AuCu3-type ScIn3 [Pm-3m, no. 221] by optB88-vdW => V/N 23.5 Å³ per atom; vs experimental value: volume 22.18 Å³/atom (diffraction)
ScInSi2O7 [C2] by DFT-PBEsol => V/N 11.8 Å³ per atom
rock-salt tantalum monocarbide [Fm-3m, no. 225], under biaxial strain of -0.8% in the (001) plane by DFT (LDA) => V/N 10.7 Å³ per atom; vs experimental value: unstrained TaC (Fm-3m): volume 11.04 Å³/atom (diffraction)
hexagonal diamond tin by DFT-r2SCAN => V/N 35.3 Å³ per atom; vs experimental value: Sn (I41/amd): volume 27.05 Å³/atom (diffraction)
wurtzite magnesium selenide, P = 3 GPa by DFT-PBE => V/N 25.9 Å³ per atom
rock-salt scandium monosulfide, under biaxial strain of +3% in the (111) plane by RPBE => V/N 18.9 Å³ per atom; vs experimental value: unstrained ScS (Fm-3m): volume 17.23 Å³/atom (diffraction)
wurtzite HgS [P63mc] by DFT-PBEsol => V/N 25.5 Å³ per atom; vs experimental value: HgS (F-43m): volume 25.05 Å³/atom (diffraction)
Li3AgCl4 [Pm-3m, no. 221] by r²SCAN+D3(BJ) => V/N 18.2 Å³ per atom
hexagonal ReB2 [P63/mmc], +0.5% uniaxial strain along [0001] by PET-OMAD-S (machine-learned potential) => V/N 9.0 Å³ per atom; vs experimental value: unstrained ReB2 (P63/mmc): volume 9.08 Å³/atom (diffraction)
Sc3PbS4 [Pm-3m, no. 221] by DFT (LDA) => V/N 18.8 Å³ per atom
TiPtSi [F-43m, no. 216] by AM05 => V/N 16.6 Å³ per atom
zinc-blende ZnS, under biaxial strain of +1.5% in the (001) plane by TPSS => V/N 20.0 Å³ per atom; vs experimental value: unstrained ZnS (F-43m): volume 19.78 Å³/atom (diffraction)
Sr2NH (strontium nitride hydride) [R-3m, no. 166], -1.2% axial strain in the [11-20] direction by vdW-DF-cx => V/N 19.3 Å³ per atom
ordered AlAs0.5Sb0.5 [P-4m2, no. 115] by DFT-r2SCAN => V/N 26.1 Å³ per atom
WTiN [Pmn21] by BLYP => V/N 12.7 Å³ per atom
zinc-blende GaSb [F-43m], +2% biaxial strain in the (001) plane by DFT-PBEsol => V/N 29.1 Å³ per atom
zinc-blende boron phosphide [F-43m, no. 216], -2% axial strain in the [111] direction by GFN1-xTB (tight binding) => V/N 11.8 Å³ per atom; vs experimental value: unstrained BP (F-43m): volume 11.68 Å³/atom (diffraction)
LiGa2 [Fm-3m, no. 225] by PW91 => V/N 18.4 Å³ per atom
NaScSe2 [R-3m, no. 166] by PET-OMAD-S (machine-learned potential) => V/N 22.5 Å³ per atom
zinc-blende indium(III) phosphide by rSCAN => V/N 25.6 Å³ per atom; vs experimental value: volume 25.27 Å³/atom (diffraction)
SrSi2 [R-3m] by PET-OMAD-S (machine-learned potential) => V/N 24.2 Å³ per atom; vs experimental value: SrSi2 (P4332): volume 23.04 Å³/atom (diffraction)
zinc-blende ZnO by PBE+D3(BJ) => V/N 12.1 Å³ per atom; vs experimental value: ZnO (P63mc): volume 11.90 Å³/atom (293 K, diffraction)
NbSiAs [P4/nmm, no. 129] by PET-OMat-S (machine-learned potential) => V/N 16.4 Å³ per atom; vs experimental value: volume 16.04 Å³/atom (diffraction)
LaAlGe (lanthanum aluminum germanide) [I41md, no. 109] by PBE+D3(BJ) => V/N 22.8 Å³ per atom; vs experimental value: volume 23.23 Å³/atom (diffraction)
RhTe2 (rhodium ditelluride) [Pa-3, no. 205] by DFT-PBE => V/N 23.4 Å³ per atom; vs experimental value: volume 22.27 Å³/atom (diffraction)
AuPd2In [P3m1, no. 156] by DFT-r2SCAN => V/N 17.4 Å³ per atom
YSeH [P-6m2, no. 187] by AM05 => V/N 16.2 Å³ per atom
TaAl5 [P6322, no. 182] by DFT (LDA) => V/N 15.6 Å³ per atom
wurtzite aluminum nitride, under biaxial strain of -2.25% in the (0001) plane by MEAM (force field) => V/N 10.2 Å³ per atom; vs experimental value: unstrained AlN (P63mc): volume 10.43 Å³/atom (diffraction)
In2GaP3 [I-4m2, no. 119] by PBE+D3 => V/N 24.2 Å³ per atom
Sr2ZnN2 [I4/mmm, no. 139] by PET-OMat-S (machine-learned potential) => V/N 19.5 Å³ per atom; vs experimental value: volume 19.24 Å³/atom (diffraction)
cubic lead(II) fluoride by DFT-PBE => V/N 17.9 Å³ per atom; vs experimental value: volume 17.46 Å³/atom (diffraction)